C3 Mo2 N4 Ti5 in Cm, #8 by DFT-PBE => average DOS within approximately ±0.4 eV of the Fermi level 0.411 states/eV per atom
α-lithium aluminum oxide in R-3m, #166, +0.5% biaxial strain in the (11-20) plane by HSE06@PBE => theoretical smallest direct gap 8.713 eV
Al2 La1 O6 Y1 in Imm2, #44, +1.8% shear strain between [001] and [100] by DFT-PBEsol => average nearest-neighbor distance 1.981 Å, minimum first-shell distance around La 2.343 Å, maximum distance from La to its first-shell neighbors 2.979 Å
Lu1 Mg8 Rb2 Sb8 Y1 in C2/m, #12, -1% biaxial strain in the (001) plane by DFT-PBEsol => maximum distance from Mg to its first-shell neighbors 3.321 Å, out-of-plane strain normal to (001) 0.721 %
Hg1 Pb2 Se1 Te2 in P-3m1, #164 by DFT-PBE => crystal density 8.351 g/cm3, average nearest-neighbor distance 3.108 Å, cell parameter a 4.479 Å, lattice constant c 10.86 Å, mean distance between the mercury site and the 6 closest atoms 3.099 Å
Ba2 O6 Sn1 Ti1 in Amm2, #38, +1.6% uniaxial strain along [001] by DFT-PBEsol => electron effective mass m* 0.45 m_e
Bi2 O6 Pb1 Sn1 in R3, #146, +2% biaxial strain in the (10-10) plane by MACE-MPA-0 (machine-learned potential) => elastic strain energy -1.376 meV/atom, half-trace of the in-plane stress tensor (compression negative) 0.133 GPa
O6 Ru1 Sr2 Zr1 in I4/m, #87, at 4.5 GPa by DFT-PBE => magnetization M 0.20 μ_B/atom
GaSc3N4 in P-6m2 by HSEsol => theoretical electronic band gap 2.25 eV
Si2 Sn1 in P3m1, #156 by B3LYP => theoretical smallest direct gap 1.023 eV
Mg1 Rh2 Sc1 Y4 in R-3m, #166 by PET-OMat-S (machine-learned potential) => elastic constant C44 20.46 GPa, Poisson's ratio νH in the Hill approximation 0.380, longitudinal acoustic velocity (polycrystalline average) 3.856 km/s, shear sound speed (polycrystalline) 1.697 km/s, Debye temperature ΘD from the average sound velocity 199.8 K
Ba3ZrSn2O9 in P4/mmm by DFT-PBE => electron effective mass m* 0.24 m_e
Cs2 Nb1 O6 Ta1 in P4/mmm, #123 by DFT (LDA) => crystal density 7.864 g/cm3, average nearest-neighbor distance 2.198 Å, cell parameter a 4.064 Å, lattice constant c 8.128 Å, mean distance between the cesium site and the 12 closest atoms 2.874 Å
Au2 In3 in C2/m, #12 by DFT-PBEsol => mean distance between the gold site and the 6 closest atoms 2.802 Å
silicon by HSE03 => theoretical electronic band gap 1.00 eV [observed: band gap = 1.12 eV (diamond structure)]
Ir1 Ni1 in P4/mmm, #123 by DFT-PBEsol => elastic constant C13 249.8 GPa, elastic constant C33 376.5 GPa, elastic constant C44 205.0 GPa, Poisson's ratio νH in the Hill approximation 0.297, longitudinal acoustic velocity (polycrystalline average) 5.450 km/s, shear sound speed (polycrystalline) 2.930 km/s
B1 lanthanum monosulfide, at 3 GPa by DFT-PBE => theoretical electronic band gap 0.00 eV [observed: LaS (Fm-3m) at ambient pressure: band gap = 0 eV (a metal, no gap)]
TaVCN in R3m by WC (remark: doubtful: it includes the strain energy of another functional's geometry) => formation energy per atom -0.89 eV/atom
TiTaWCo9 in P3m1 by EAM (force field) => arithmetic mean of the Voigt and Reuss shear moduli 55.37 GPa, Young's modulus (Voigt–Reuss–Hill average) 151.3 GPa, elastic constant C11 302.9 GPa, elastic constant C12 147.8 GPa, elastic constant C13 116.8 GPa, elastic constant C33 330.0 GPa
2H-silicon carbide in P63mc, #186, +1% uniaxial strain along [0001] by GFN1-xTB (tight binding) => volume per atom 11.4 Å^3/atom [observed: unstrained SiC (P63mc): volume = 10.34 Å³/atom (diffraction)]
Ni2V2N in P4/mmm by SevenNet-0 (machine-learned potential) => volume per atom 11.0 Å^3/atom
FePtPdNi in Cmmm by DFT-PBE => average DOS within approximately ±0.2 eV of the Fermi level 1.039 states/eV per atom, spin polarization near the Fermi level -52.41 %, largest local spin magnetic moment μ_spin 3.037 Bohr magnetons
Ca2TiZrO6 in P4/mcc by DFT-PBEsol => frequency of the lowest Γ-point optical mode (negative values denote imaginary frequencies) -200.9 cm-1
fluorite-type Al2Cu in Fm-3m by DFT-PBE => average DOS within approximately ±0.2 eV of the Fermi level 0.281 states/eV per atom, mean carrier speed at the Fermi energy 11.44 10⁵ m/s, arithmetic mean of the Voigt and Reuss shear moduli 53.69 GPa, Young's modulus (Voigt–Reuss–Hill average) 135.5 GPa, elastic constant C11 153.5 GPa, elastic constant C12 65.38 GPa [observed: Al2Cu (I4/mcm): shear modulus = 41.4 GPa (4.2 K, ultrasonic pulse-echo), Young's modulus = 110 GPa]